Within rev-vdW-DF2, HfTe4Cl6 (P-1) is found to have a formation energy of -1.08 eV/atom. Within r2SCAN, SnAu2Na2 (C2/c) is found to have a formation energy of -0.37 eV/atom. Within r2SCAN, filled β-Mn-type Pd2Mo3N is found to have a formation energy of -0.24 eV/atom. rock-salt ScS was studied in r2SCAN, where its formation energy equals -2.11 eV/atom. Experimentally, it has a formation enthalpy of -413 kJ/mol, or -2.14 eV/atom (powder, 298 K, mass-loss Knudsen effusion). Within r2SCAN, murdochite-type MnMg6O8 is found to have a formation energy of -2.82 eV/atom. Within r2SCAN, Ag3LiO4 (P-43n) is found to have a formation energy of -0.52 eV/atom. Within r2SCAN, MgCu2SiSeS3 (Cm) is found to have a formation energy of -0.79 eV/atom. Within r2SCAN, calcite-type ScBO3 is found to have a formation energy of -3.27 eV/atom. YVO4 (I41/amd) was studied in r2SCAN, where its formation energy equals -3.30 eV/atom. Within LDA, VMgLiO4 (Cmcm) is found to have a formation energy of -2.80 eV/atom. In2Ti2N (R-3m) was studied in r2SCAN, where its formation energy equals -0.89 eV/atom. MoNi8 (I4/mmm) was studied in PBEsol, where its formation energy equals -0.06 eV/atom.